- SrV0.25Ge0.75O3 (space group Pm-3m), substitutionally disordered alloy: r2SCAN+U formation energy -2.64 eV per atom
- (Al0.625As0.375)2O3 (space group R-3c), substitutionally disordered alloy: r2SCAN (remark: The cell didn't keep the structure that is given, since its atoms moved up to 2.1 Å from their sites, so its values are those of a distorted form; The semilocal gap was 0.09 eV narrower at other k-points than at the end members' valleys, so the gap is too wide by about that) formation energy -2.36 eV per atom
- In0.867Ru0.133Sb (space group F-43m), substitutionally disordered alloy: r2SCAN+rVV10 formation energy -0.07 eV per atom
- Sr3V1.5Mn0.5O7 (space group I4/mmm), random alloy: r2SCAN+U formation energy -2.91 eV per atom
- iridarsenite (iridium diarsenide) (space group P21/c): r2SCAN formation energy -0.56 eV per atom
- Ga0.75Fe0.25N (space group F-43m), substitutionally disordered alloy: r2SCAN formation energy -0.47 eV per atom
- double perovskite Ca2CoReO6: r2SCAN formation energy -2.34 eV per atom
- Al0.5Sc0.5B2 (space group P6/mmm), substitutionally disordered alloy: r2SCAN formation energy -0.47 eV per atom
- CaBiO3 (space group R3): r2SCAN formation energy -2.02 eV per atom
- ZrAgAl (space group P-6m2): r2SCAN formation energy -0.32 eV per atom
- Pb0.933Cu0.067S (space group Fm-3m), random alloy: r2SCAN+rVV10 (remark: The cell didn't keep the structure that is given, since its atoms moved up to 1.3 Å from their sites, so its values are those of a distorted form) formation energy -0.61 eV per atom
- IrNb9S20 (space group P-1): r2SCAN+rVV10 formation energy -1.11 eV per atom
- Sr4Hf1.857Ti1.143O10 (space group I4/mmm), substitutionally disordered alloy: r2SCAN formation energy -3.49 eV per atom
- InLaO3 (space group Ia-3), substitutionally disordered alloy: r2SCAN (remark: The cell didn't keep the structure that is given, since its atoms moved up to 0.9 Å from their sites, so its values are those of a distorted form) formation energy -2.68 eV per atom
- In0.25Dy0.75TaO4 (space group P2/c), substitutionally disordered alloy: r2SCAN formation energy -3.33 eV per atom
- HfZrN2 (space group P63/mmc): r2SCAN formation energy -1.97 eV per atom
- BaAg5In (space group Pnma): r2SCAN formation energy -0.21 eV per atom
- CuSe2Cl (space group P21/c): r2SCAN+rVV10 formation energy -0.38 eV per atom
- Sr2GdO4 (space group Pbam): r2SCAN formation energy -2.97 eV per atom
- Ge0.95Cd0.05Se (space group Pnma), substitutionally disordered alloy: r2SCAN+rVV10 formation energy -0.22 eV per atom
- SnGeTe2 (space group R3m): r2SCAN+rVV10 formation energy -0.11 eV per atom
- Cu2FeSnS4 (space group P-42m): r2SCAN formation energy -0.48 eV per atom [measured: Cu2FeSnS4 (I-42m): formation enthalpy -417.3 kJ/mol (298.15 K, calorimetry of reaction from binary sulfides)]
- Ba2Sn0.389Zr0.611O4 (space group I4/mmm), random alloy: r2SCAN formation energy -3.08 eV per atom
- ZrCoAs (space group Pnma): r2SCAN formation energy -0.86 eV per atom